DFT results

DFT-PBEsol gives the (11-20) surface of TlAlPAs (P3m1) (6.2 Å film) an electron affinity χ of 4.62 eV.
PBE+D3(BJ) gives a two-dimensional crystal of TaS₂ (tantalum sulfide) (R3̄m) (3 layers) a mean nearest-neighbor separation of 2.469 angstrom, a vertical distance between the top and bottom atoms of 15.00 angstrom and an average spacing between adjacent layers of 5.950 angstrom.
SevenNet-0+D3(BJ) (machine-learned potential) gives rhombohedral BaTiO₃ a volume of 13.1 Å3/atom. As measured, BaTiO3 (R3m) has a volume of 12.85 Å³/atom (diffraction).
PW91 predicts that the (001) surface plane of tetragonal WSi₂ (I4/mmm) (11.7 Å film) has an E_vac − E_F of 4.51 eV. Experiment gives WSi2 (I4/mmm) a work function of 4.7 eV (300 K).
DFT-PBE gives the (112̄0) surface plane of alpha-LiGaO₂ (5.8 Å film) an IP of 5.97 eV.
DFT-PBEsol predicts that Mg3Cd2BeZn2S8 (Cmm2) has an average electron effective mass of 0.21 m_e.
DFT-PBEsol predicts that the (112̄0) surface plane of ordered YSc₀.₅In₀.₅N₂ (R3̄m) (6.7 Å film) has a γ_surf of 2.06 J m-2.
PBE+D3(BJ) predicts that ordered In₀.₇₅Ga₀.₂₅Te (P3m1) has an a of 4.261 angstrom and a lattice constant c of 17.16 angstrom.
DFT-r2SCAN gives ordered Sn₀.₅SiGe₁.₅N₄ (Pm) a D_calc of 4.853 g/cm³, a mean nearest-neighbor separation of 1.787 angstrom, an a of 7.971 angstrom, a b lattice parameter of 3.074 angstrom, a lattice constant c of 8.063 angstrom and a ∠(a, c) of the conventional cell of 119.0 °.
HSE06@PBE predicts that ordered Sn₀.₂₅Si₀.₇₅ (P2/m) has a theoretical VBM–CBM gap of 0.70 eV.
DFT-PBE predicts that As_Te (site 4 of 6) in a sheet of Bi₃SbTe₆ (1 in 12) has an E_vac − E_F of 5.22 eV.
DFT-PBE predicts that fluorite-type ScH₂ has a density of states within about 0.4 eV of the Fermi energy of 0.243 states/eV per atom.
MACE-MPA-0 (machine-learned potential) gives In₂PO₅ (P1̄) a bulk modulus B_0 of 87 GPa.
PW91 predicts that neutral Nbᵢ in Ba₂ZrNbO₆ (barium zirconium niobium oxide) (P4/mmm) (30-atom cell) (remark: doubtful) has a density of states within about 0.4 eV of the Fermi energy of 0.255 states/eV per atom.
rev-vdW-DF2 gives a two-dimensional crystal of GeSb₂STe₃ (R3m) (1 layer) a mean nearest-neighbor separation of 2.888 angstrom, a vertical distance between the top and bottom atoms of 10.61 angstrom and an a of 4.153 angstrom.
DFT-PBEsol predicts that PbAs2O6 (P-31m) has a volume of 12.8 Å3/atom.
HSE06@PBE gives the (010) surface plane of ordered Ga₀.₇₅Al₀.₂₅As₀.₇₅Sb₀.₂₅ (Cm) (8.2 Å film) an electron affinity χ of 3.79 eV.
PBE+D3(BJ) predicts that a two-dimensional crystal of rhombohedral Sb₂Te₃ (2 layers) has an average electron effective mass of 0.09 m_e.
HSE06@PBE predicts that the (100) surface plane of rutile SnO₂ (9.6 Å film) has an electron affinity χ of 6.46 eV. When SnO2 (P42/mnm) is measured, the electron affinity is 4.8 eV.
DFT (LDA) predicts that the (100) surface plane of SrLaCuO₄ (strontium lanthanum copper oxide) (I4mm) (7.6 Å film) has an E_vac − E_F of 4.10 eV.
PET-MAD-S 1.6 (machine-learned potential) gives a neutral Mg vacancy in MgSnAs2 (R3m) (28-atom cell, from the pure elements) an energy of formation of 3.64 eV.
rVV10 predicts that Sn₂AsPCl₂ (Pm) has a volume of 30.1 Å3/atom.
DFT (LDA) predicts that a sheet of WTiS2Se2 (Cm) (1 layer) (remark: doubtful) has an E_vac − E_F of 5.99 eV.
HSE06@PBE predicts that the (100) surface plane of AlPO₄ (I4̄) (10.1 Å film) has an IP of 9.78 eV.
PET-OMAD-S (machine-learned potential) gives L12 Mg₃Sn a volume of 21.8 Å3/atom.
revPBE predicts that ordered Hf₀.₅Zr₀.₅GeO₄ (I4̄) (remark: doubtful) has a hole effective mass m_h* harmonically averaged over directions of 1.540 m_e.
SevenNet-0 (machine-learned potential) predicts that HfO₂ (hafnium oxide) (P4₂/nmc) has a volume of 11.3 Å3/atom. As measured, HfO2 (P21/c) has a volume of 11.53 Å³/atom (diffraction).
DFT-PBE gives neutral V_Ge in Ge₃N₄ (I4̄3d) (28-atom cell) a mean outward relaxation of the nearest neighbours around the defect of 0.012 angstrom and a maximum host-atom displacement Δr_max of 0.098 angstrom.
PBE+D3(BJ) gives the (101̄0) surface plane of alpha-quartz SiO₂ (P3₂21) (11.4 Å film) (remark: doubtful: the cell's symmetry or starting geometry may have kept it from a lower structure) a theoretical VBM–CBM gap of 2.58 eV. Experiment gives bulk SiO2 (P3121) a band gap of 8.6 eV (XPS valence edge plus core-level electron energy loss onset).
DFT (LDA) predicts that a two-dimensional crystal of ordered Sn₀.₅Ge₀.₅Se (P2₁/m) (2 layers) has an IP of 4.70 eV.
B3LYP+D3(BJ) gives the (112̄0) surface plane of delafossite CuGaO₂ (R3̄m) (7.4 Å film) a theoretical lowest direct bandgap of 2.387 eV. In experiments on bulk CuGaO2 (Pna21), the band gap is 1.47 eV (powder, diffuse reflectance absorption edge).
DFT-r2SCAN predicts that Li8SO3 (Pm-3m) (remark: doubtful: the cell and its end members may not have kept one structure) has a ΔE_mix vs. Fm3̄m Li₂O and Fm3̄m Li₂S of 123.3 meV/atom.